First-principles data

CdCuO2 in P4/mmm was studied in MACE-MPA-0 (machine-learned potential), where its ΔE$_f$ equals -0.83 eV/atom. CaSc2HfO6 in P4/mmm was studied in PBE, where its ΔE$_f$ equals -2.78 eV/atom. Within MACE-MPA-0 (machine-learned potential), Ba$_6$CN$_2$Te in P$\bar{6}$m2, #187 is found to have an atomic volume of 32.0 Å3/atom. aluminum tantalum oxide (AlTaO$_4$) in P$\bar{6}$m2, #187 was studied in PBE+D3(BJ), where its theoretical density equals 6.674 g cm⁻³, its average nearest-neighbour interatomic distance equals 2.016 Å, its a-axis length equals 2.924 Å, its cell length c equals 18.28 Å and its average nearest-neighbor distance at the 3-coordinate O site equals 2.017 Å. Experiment gives AlTaO4 (alumotantite, Pbcn) a density of 7.47 g/cm³. ScInGaN3 in Imm2 (-1.2% biaxial strain in the (001) plane) was studied in optB88-vdW, where its energy relative to the unstrained structure equals 1.937 meV/atom and its mean in-plane stress σ$_∥$ (positive = tensile) equals -1.872 GPa. Within PBEsol, Fe$_3$TeO$_6$ in R$\bar{3}$, #148 (on the lattice of Mn3TeO6) (remark: doubtful: the cells may be in different spin or electronic states, so their differences needn't come from the stated change) is found to have a net magnetization of 1.30 μB per atom. iron nitride (Fe$_4$N) in Pm$\bar{3}$m, #221 (-0.5% uniaxial strain along [001]) was studied in SevenNet-0 (machine-learned potential), where its atomic volume equals 10.0 Å3/atom. Experimentally, unstrained Fe4N (P-43m) has a volume of 10.89 Å³/atom (diffraction). Within PET-MAD-S 1.6 (machine-learned potential), a two-dimensional structure of molybdenum selenide (MoSe$_2$) (+0.5% uniaxial strain along a shortest lattice vector) (remark: without LO-TO splitting) is found to have an ω$_{max}$(Γ) of 350 1/cm. strontium bismuth oxide (SrBi$_2$O$_6$) in P$\bar{3}$1m, #162 was studied in PBEsol (remark: without LO-TO splitting), where its ω$_{max}$(Γ) equals 559 1/cm. LaH$_2$F in P6/mmm, #191 (-1% uniaxial strain along [11-20]) was studied in r2SCAN, where its energy relative to the unstrained structure equals 0.560 meV/atom and its applied uniaxial stress (σ > 0 for tension) equals -1.021 GPa. Within PBE, Ta$_2$Se$_8$I in I422, #97 is found to have an atomic volume of 28.3 Å3/atom. intermetallic Rh$_2$Al$_5$ in P6$_3$/mmc, #194 (+1.5% biaxial strain in the (10-10) plane) was studied in PET-MAD-S 1.6 (machine-learned potential), where its atomic volume equals 15.4 Å3/atom. Within PBEsol+U, Pb2HfTiO6 in P4mm (+1.5% biaxial strain in the (100) plane) is found to have a direction-averaged hole mass m$_h$ (harmonic mean) of 0.541 m_0, an energy relative to the unstrained structure of 4.077 meV/atom and a mean in-plane stress σ$_∥$ (positive = tensile) of 3.164 GPa. Within PBE, SnSi$_3$Ge$_4$ in P3m1, #156 is found to have a DOS near E$_F$ (about ±0.2 eV) of 0.093 states/eV per atom. Within PBEsol, zinc-blende CdSe is found to have a bulk modulus B of 52 GPa. As measured, CdSe (P63mc) has a bulk modulus of 55 GPa. yttrium scandium indium nitride (Y$_2$Sc$_2$InN$_5$) in R3m, #160 (+1.5% biaxial strain in the (0001) plane, other dimensions held) was studied in PBEsol, where its average nearest-neighbour interatomic distance equals 2.336 Å, its d$_{min}$(N–first shell) equals 2.275 Å and its longest N bond length in the first coordination shell equals 2.424 Å. Ag3Sn in Fm-3m was studied in WC, where its atomic volume equals 18.6 Å3/atom. When Ag3Sn (Pmmn) is measured, the volume is 18.49 Å³/atom (diffraction). Within PBEsol, manganese cobalt gallium germanide (Mn$_3$Co$_3$GaGe) in P4mm, #99 (-1% uniaxial strain along [001]) is found to have an atomic volume of 11.4 Å3/atom. Within PBEsol, intermetallic CoFe in Cmmm, #65 (+4.5% uniaxial strain along [100]) is found to have an a-axis length of 2.915 Å, a unit-cell parameter b of 3.934 Å, a cell length c of 3.887 Å, a theoretical density of 8.554 g cm⁻³, an average nearest-neighbour interatomic distance of 2.429 Å and a d$_{min}$(Fe–first shell) of 2.429 Å. As measured, unstrained CoFe (wairauite, Pm-3m) has a density of 8.2 g/cm³. CePdAs in P63/mmc was studied in PBEsol (remark: doubtful), where its DOS near E$_F$ (about ±0.2 eV) equals 2.143 states/eV per atom. Within PBE, InAl3N4 in Pm is found to have a static dielectric constant ε$_0$ of 9.9. PbZrO3 in P4mm was studied in PBE, where its theoretical density equals 7.734 g cm⁻³, its a-axis length equals 4.151 Å and its cell length c equals 4.316 Å. Experiment gives PbZrO3 (Pbam) a density of 8.3 g/cm³. CaMgHf2P4 in P4/mmm was studied in PBE, where its computed energy band gap equals 0.00 eV. Within PBE, Sr2ScS3F in I4mm is found to have a computed direct band gap of 1.883 eV.